Simulation summary

1. rhombohedral strontium bismuth aluminum oxide (Sr2BiAlO6) (#148): hybrid DFT (HSE06) calculated Eg^dir 2.60 eV, calculated E_gap with SO coupling 2.55 eV, density ρ 6.78 g/cm³, decomposition energy ΔEd (compound minus competing phases) 44 meV atom⁻¹
2. Re23OsAl24Si24 (Amm2), interstitial H: DFT (r2SCAN) Eb of one added H atom -1.71 eV, volume occupied by a single inserted H atom 3.3 Å³, change in total magnetization of the cell upon insertion of one H atom 0.00 Bohr magnetons
3. Ti30WMo6N39 (P-31m): DFT (r2SCAN) density ρ 6.18 g/cm³, decomposition energy ΔEd (compound minus competing phases) 42 meV atom⁻¹, cohesive energy of the solid 6.47 eV/atom, Fermi-level density of states 0.41 per eV per atom
4. CuAl2PN4 (Pmn21): DFT (r2SCAN) ion-clamped dielectric constant (r²SCAN) 4.94
5. Zn16SbP7N24 (Pm): r²SCANh net magnetic moment μ 0.00 μ_B/atom
6. tetragonal intermetallic Ta4Re (#87): DFT (r2SCAN) B0 233 GPa
7. hexagonal magnesium niobium sulfide (MgNb3S6) (#193): r²SCAN+rVV10 calculated band-gap energy 0.00 eV
8. tetragonal AgLaOSe (#129): DFT (r2SCAN) density ρ 7.07 g/cm³, decomposition energy ΔEd (compound minus competing phases) -46 meV atom⁻¹, cohesive energy of the solid 5.26 eV/atom
9. CsK3Mg4F12 (Cmcm): r²SCAN+rVV10 mean surface energy of the equilibrium morphology 0.35 J/m2, surface area fraction of the dominant form on the equilibrium crystal shape 63 %, flatness of the Wulff polyhedron 3.43, crystal elongation from the Wulff construction 1.02, Wulff crystal sphericity 0.67, energy of formation of a 5 nm nanocrystal -3.539 eV/atom
10. trigonal Ba2NaPI2 (#164): r²SCAN+rVV10 shear modulus 14 GPa, modulus of elasticity in tension 36 GPa
11. monoclinic magnesium scandium indium sulfide (Mg4Sc5In3S16) (#3): an optimally tuned hybrid (PBE-based) tuned fraction of short-range exact exchange 31.1 %, quadratic spread of the Wannier function used to tune the functional 2.08 Å²
12. trigonal Zr2O2Te(11-22) slab (#164): DFT (r2SCAN) (remark: perhaps lowered by a distortion) surface energy per unit area 0.38 J/m2
13. monoclinic bismuth chromium oxide (Bi2Cr3O12) (#15), (0 1 0)-oriented surface: HSE06, as a correction to r²SCAN+rVV10 IP (HSE06) 8.25 eV, EA (HSE06, most stable surface) 5.65 eV
14. Cd9Te7Se2 (P-4m2): r²SCAN+rVV10 ΔEf -0.53 eV/atom
15. HfMoGa6 (Cmmm): DFT (r2SCAN) B0 131 GPa
16. rhombohedral Sc6As5Se (#160): DFT (r2SCAN) density ρ 4.84 g/cm³, decomposition energy ΔEd (compound minus competing phases) 30 meV atom⁻¹, cohesive energy of the solid 5.06 eV/atom, Fermi-level density of states 0.24 per eV per atom
17. orthorhombic erbium bismuth sulfide (ErBiS3) (#62): r²SCAN+rVV10 V/N 22.6 Å³/atom
18. tetragonal SrZnO2 (strontium zincate) (#123): DFT (r2SCAN) V/N 13.8 Å³/atom; vs expt.: SrZnO2 (Pnma): volume = 13.90 Å³/atom (diffraction)
19. TaNb (Cmmm), (111) surface: DFT (r2SCAN) vacuum work function 4.70 eV
20. BiScO4 (Cmmm): r²SCAN+rVV10 shear modulus 79 GPa, modulus of elasticity in tension 206 GPa
21. HfRuIrIn (P42/mmc), (112) surface: DFT (r2SCAN) vacuum work function 4.41 eV
22. orthorhombic Ni3N (trinickel nitride) (#65): r²SCAN, harmonic lowest Γ-point optical phonon frequency (r2SCAN, negative if imaginary) 101 cm-1, largest vibrational wavenumber at the Brillouin-zone centre (r2SCAN, LO shift omitted) 638 cm-1, lowest r2SCAN phonon frequency at zone-boundary points q = G/2 (negative if imaginary) -84 cm-1, r²SCAN minimum phonon frequency (negative if imaginary, otherwise set to 0) -84 cm-1, phonon cutoff frequency from r2SCAN 702 cm-1
23. monoclinic lanthanum scandium oxide (La3ScO6) (#14): hybrid DFT (HSE06) calculated band-gap energy 5.88 eV
24. cubic nickel platinum nitride (Ni3PtN) (#221), (1 0 0)-oriented surface: DFT (r2SCAN) (remark: on the NiPt side of (100), O next to Ni, H to Pt) r2SCAN activation energy for dissociation of adsorbed H2O 0.71 eV, transition-state energy ETS for dissociative adsorption of H2O (r²SCAN) -0.2 eV
25. Nb2O5 (C2/c), (101) surface: DFT (r2SCAN) (remark: on (101), O next to Nb, H to O) H2O dissociation barrier relative to the adsorbed molecule at the DFT level used 0.32 eV, transition-state energy for H2O dissociation with the trial's functional -0.69 eV
26. trigonal intermetallic Mg5InBi4 (#164): r²SCAN+rVV10 B0 40 GPa
27. triclinic Mg2CaLi4Si2N6 (#2): DFT (r2SCAN) calculated Eg^dir 3.64 eV
28. orthorhombic SrAl2S4 (strontium thioaluminate) (#66): HSEsol net magnetic moment μ 0.00 μ_B/atom
29. orthorhombic titanium tantalum carbide (TiTa2C3) (#71), H interstitial: DFT (r2SCAN) Eb of one added H atom -1.62 eV, volume occupied by a single inserted H atom 3.0 Å³, change in total magnetization of the cell upon insertion of one H atom 0.00 Bohr magnetons
30. monoclinic lanthanum nickel nitride (LaNiN3) (#12): DFT (r2SCAN) calculated band-gap energy 0.41 eV
31. InGaO3 (Pnma), (001) surface: DFT (r2SCAN) ionisation energy 6.92 eV
32. tetragonal thallium titanium oxide (Tl4TiO4) (#86): r²SCAN+rVV10 V/N 21.0 Å³/atom